According to DFT-r2SCAN, pyrochlore Hg<sub>2</sub>Ni<sub>2</sub>SF<sub>6</sub> has an energy of formation of -1.8 eV per atom.
At the DFT-PBE level, rhombohedral Cr2S3 (R-3) shows an energy of formation of -0.7 eV per atom. When Cr2S3 (phase not stated) is measured, the formation enthalpy is -432.3 kJ/mol, or -0.8961 eV/atom (298.15 K).
At the DFT (LDA) level, YbVO<sub>4</sub> (F-43m) shows an energy of formation of -2.7 eV per atom.
At the DFT-r2SCAN level, Lu2Hf2O7 (P-1) (no spin) shows an energy of formation of -3.8 eV per atom.
According to r2SCAN+U, NaFePt<sub>2</sub>O<sub>6</sub> (P2<sub>1</sub>/m) has an energy of formation of -1.1 eV per atom.
According to DFT-PBE, jadeite (NaAlSi<sub>2</sub>O<sub>6</sub>) (C2/c) has an energy of formation of -2.7 eV per atom. In the lab, it shows a formation enthalpy of -3012 kJ/mol (jadeite, 298.15 K).
According to r2SCAN+U, Cs<sub>2</sub>MnBr<sub>2</sub>Cl<sub>4</sub> (I4/mmm) has an energy of formation of -1.6 eV per atom.
At the DFT-PBE level, Ag<sub>2</sub>O (I4<sub>1</sub>/amd) shows an energy of formation of 0.0 eV per atom. Experimentally, Ag2O (Pn-3m) has a formation enthalpy of -31 kJ/mol (298 K, Kubaschewski thermochemical tables).
According to DFT-r2SCAN, TiCoAs (P-62m) has an energy of formation of -0.7 eV per atom.
At the DFT-r2SCAN level, K3Fe5O10 (Cm) shows an energy of formation of -1.6 eV per atom.
At the DFT-r2SCAN level, KCu<sub>2</sub>GeTe<sub>4</sub> (I-42m) shows an energy of formation of -0.2 eV per atom.
At the DFT-r2SCAN level, CaCo<sub>3</sub>B<sub>2</sub> (P6/mmm) shows an energy of formation of -0.2 eV per atom.
According to DFT-PBE, BaEuGd2O5 (Cmcm) has an energy of formation of -3.1 eV per atom.
At the rev-vdW-DF2 level, SrMoCl<sub>4</sub> (P4/mmm) shows an energy of formation of -1.8 eV per atom.
At the DFT-PBE level, LiCu2Ge (Fm-3m) shows an energy of formation of -0.2 eV per atom.
According to DFT-HSE06, EuSi(PO<sub>4</sub>)<sub>2</sub> (P-3) has an energy of formation of -2.7 eV per atom.
At the DFT-r2SCAN level, CsVOF3 (P4bm) shows an energy of formation of -3.1 eV per atom.
At the DFT-PBE level, CoCrS<sub>2</sub> (R-3m) shows an energy of formation of -0.3 eV per atom.
According to DFT-PBE, ScNiBe<sub>2</sub> (C2/m) has an energy of formation of -0.3 eV per atom.
At the r2SCAN+rVV10 level, LaIrSi-type BaPtAs shows an energy of formation of -1.1 eV per atom.
At the r2SCAN0 level, Li<sub>2</sub>BeF<sub>4</sub> (Pnma) shows an energy of formation of -3.4 eV per atom. Experiment gives Li2BeF4 (R-3) a formation enthalpy of -544.25 kcal/mol (298 K).
At the DFT-r2SCAN level, WFe<sub>4</sub>NiAl<sub>4</sub> (R-3m) shows an energy of formation of -0.2 eV per atom.
At the r2SCAN+rVV10 level, LaAuGa<sub>2</sub> (Cmcm) shows an energy of formation of -0.8 eV per atom.
At the DFT-r2SCAN level, Ta12Mo2Ni5 (F222) shows an energy of formation of -0.1 eV per atom.
According to optB86b-vdW, SnGe<sub>2</sub>As<sub>3</sub> (C2/m) has an energy of formation of 0.0 eV per atom.
At the DFT-PBE level, YAu<sub>6</sub>Cd (P4/mmm) shows an energy of formation of -0.4 eV per atom.
At the DFT-r2SCAN level, Ca<sub>3</sub>Be<sub>3</sub>AsP<sub>3</sub> (P6<sub>3</sub>mc) shows an energy of formation of -0.9 eV per atom.
At the DFT-r2SCAN level, Tl<sub>2</sub>O<sub>3</sub> (R-3m) shows an energy of formation of -0.6 eV per atom. As measured, Tl2O3 (Ia-3) has a formation enthalpy of -394.6 kJ/mol (298.15 K).
At the r2SCAN+rVV10 level, PH<sub>2</sub>Cl (Pnma) shows an energy of formation of -0.3 eV per atom.
According to DFT-PBE, Os<sub>2</sub>VGa (Fm-3m) has an energy of formation of -0.2 eV per atom.
At the r2SCAN+rVV10 level, CaCrHO<sub>2</sub> (P4<sub>2</sub>/mnm) shows an energy of formation of -2.1 eV per atom.
At the DFT-HSE06 level, PbHfO3 (Imma) shows an energy of formation of -2.6 eV per atom.